Computed values

| Compound | Space group | System | experiment | Theory | Remark | Result |
|---|---|---|---|---|---|---|
| PtGe2 | Pnnm | +1.2% uniaxial strain along [001] | unstrained PtGe2 (Pnnm): volume 17.39 Å³/atom (diffraction) | PBEsol | - | volume per atom 17.5 Å³ per atom |
| D03 Fe3Ga | Fm-3m, #225 | - | - | PBEsol | - | E_form -0.13 eV atom⁻¹ |
| Mg2CdZn3O6 | P3m1 | -0.8% biaxial strain in the (10-10) plane | - | r2SCAN | without LO-TO splitting | highest optical phonon frequency at Γ 639 cm⁻¹ |
| N6Nb3Ta2Ti | P3m1, #156 | - | - | r2SCAN | - | near-Fermi-level density of states (DOS, window half-width ≈ 0.4 eV) 0.285 states/eV per atom |
| Ba2O6PbSn3 | P1, #1 | - | - | PBEsol | - | computed band gap Eg 1.21 eV |
| AuCoFe3Ti | R3m, #160 | - | - | MACE-MPA-0 (machine-learned potential) | - | polycrystalline shear wave velocity 2.734 km/s; elastic-constant Debye temperature TD 385.1 K |
| Ti2Sn3C5 | P3m1 | - | - | DD-r2SCANH | - | computed minimum direct band gap 2.377 eV |
| At2GdH | P63/mmc, #194 | - | - | rVV10 | - | volume per atom 29.3 Å³ per atom |
| AlAs2B | P-4m2, #115 | under biaxial strain of -3% in the (100) plane, other dimensions fixed | - | PET-OMAD-S (machine-learned potential) | - | strain energy Es 24.82 meV per atom; average in-plane stress (tensile positive) -7.891 GPa |
| potassium fluoroselenite | P21/m, #11 | +0.8% uniaxial deformation along [100] | - | OFR2 | - | strain energy Es 0.108 meV per atom; uniaxial tensile stress (negative in compression) 0.338 GPa |
| Al4Ba2Ca2Ga3In | I4mm, #107 | - | - | PET-OMat-S (machine-learned potential) | - | Hill shear modulus 19.35 GPa; Hill-averaged Young's modulus 47.54 GPa; c11 68.62 GPa; c12 10.00 GPa; c13 19.45 GPa; c33 35.60 GPa |
| Ti2Zn | P-62m, #189 | - | - | PET-OMat-S (machine-learned potential) | - | E_form -0.03 eV atom⁻¹ |
| Ni3W | Pm-3m, #221 | - | - | PBEsol | - | computed band gap Eg 0.00 eV |
| IrPtSn4 | P4/mmm, #123 | -1.6% (001) biaxial strain | - | SG4 | - | strain energy Es 4.689 meV per atom; average in-plane stress (tensile positive) -2.545 GPa |
| GeSi4Sn | I-4m2, #119 | - | - | GFN1-xTB (tight binding) | - | c44 37.06 GPa; ν_VRH 0.318; empirical Vickers hardness estimate 4.926 GPa; polycrystalline P-wave velocity 5.878 km/s; polycrystalline shear wave velocity 3.038 km/s; elastic-constant Debye temperature TD 352.1 K |
| HfSnO4 | Cmmm | - | - | r2SCAN | - | volume per atom 12.3 Å³ per atom |